Ni (Im$\bar{3}$m) by DFT-PBE -> density of states at the Fermi level 1.479 states/eV per atom, mean Fermi velocity 3.045 10⁵ m/s, spin polarisation near the Fermi level -57.03 %, largest spin moment on one atom 0.545 μB [observed: Ni (Fm-3m): ordered moment = 0.6 μB (for Ni, reduced to saturation at 0 K)]
rocksalt ScSb by DFT-PBEsol -> density of states at the Fermi level 0.176 states/eV per atom, mean Fermi velocity 6.875 10⁵ m/s